Computed values

ZnSiPSb in Cc, No. 9
functional: DFT (r2SCAN)
volume: 22.8 Å³/atom

CrC in Fm-3m
functional: SevenNet-0 (machine-learned potential)
volume: 8.6 Å³/atom

CSi5 in Imm2
functional: PET-OMAD-S (machine-learned potential)
volume: 16.2 Å³/atom

Zr₂PdSi₂ in Immm, No. 71
functional: PET-OMat-S (machine-learned potential)
volume: 17.2 Å³/atom

CdCuOS in P4/nmm, No. 129
functional: optB88-vdW
volume: 16.5 Å³/atom

ilmenite CdSnO3 in R-3
functional: r²SCAN+rVV10
volume: 12.9 Å³/atom

BaAg₂GeSSe₃ in P1, No. 1, -2% axial strain in the [100] direction
functional: DFT (PBEsol)
volume: 24.9 Å³/atom

InGa₂AlSb₄ in I4̄, No. 82
functional: vdW-DF-cx
volume: 31.0 Å³/atom

CsPdI₃ in C2/m, No. 12
functional: DFT-LDA
volume: 39.1 Å³/atom

AgS in C2/m
functional: DFT-LDA
remark: doubtful: it relaxed to a cell whose proportions differ from the given one's by over 8%
volume: 17.1 Å³/atom

TaNbVN₃ in P6̄, No. 174
functional: DFT (PBEsol)
volume: 10.5 Å³/atom

WRh₂Al in P4/mmm, No. 123
functional: DFT (PBEsol)
volume: 13.8 Å³/atom

RbK2InCl4 in P2/m, +1.5% biaxial strain in the (001) plane
functional: PET-OMat-S (machine-learned potential)
volume: 34.6 Å³/atom

Pt₄SO₃ in I4̄2m, No. 121
functional: DFT (PBEsol)
volume: 14.0 Å³/atom

Ti₆PdPt in Pm3̄, No. 200, +2.25% (110) biaxial strain
functional: DFT (PBEsol)
volume: 15.8 Å³/atom

NbRuRhCu in Pmmm, No. 47
functional: MACE-MPA-0 (machine-learned potential)
volume: 14.3 Å³/atom

VPbO2 in R-3m
functional: DFT (r2SCAN)
volume: 14.5 Å³/atom

BeCdSn2SbAs3 in Cm, -2.4% biaxial strain in the (001) plane
functional: SevenNet-0 (machine-learned potential)
volume: 27.0 Å³/atom

V2MoRu in Fm-3m
functional: DFT (r2SCAN)
volume: 13.8 Å³/atom

GeSi₅ in I4̄m2, No. 119, -3% axial strain in the [110] direction
functional: Tersoff (force field)
volume: 20.2 Å³/atom

Pt5GaP in P4/mmm, -4.5% uniaxial strain along [110]
functional: WC
volume: 14.7 Å³/atom

Ga₂CO in R3̄m, No. 166
functional: hybrid DFT (HSE06)
volume: 11.0 Å³/atom

Nb2WSi6 in C222
functional: hybrid DFT (HSE06)
volume: 14.0 Å³/atom

chalcopyrite copper thiogallate
functional: HSEsol
volume: 18.3 Å³/atom
observed: volume = 18.75 Å³/atom (diffraction)

HfPt₃S₈ in P3̄m1, No. 164
functional: r²SCAN+D3(BJ)
volume: 19.5 Å³/atom

InGa3P3As in R3m
functional: DFT (PBEsol)
volume: 22.0 Å³/atom

Y₃CuAl₅ in P6̄2m, No. 189
functional: rSCAN
volume: 20.2 Å³/atom

MgCd₂Hg₂Te₅ in I4̄m2, No. 119
functional: HISS
volume: 34.4 Å³/atom

B₂AsSb in P4̄m2, No. 115
functional: PET-OMat-S (machine-learned potential)
volume: 16.2 Å³/atom

TiPtS₂Se₂ in P3̄m1, No. 164, under 4.5 GPa
functional: rVV10
volume: 19.2 Å³/atom

YAgNi in Imma
functional: DFT (r2SCAN)
volume: 18.2 Å³/atom

Ga4PAs2Bi in Amm2
functional: DFT (PBEsol)
volume: 24.1 Å³/atom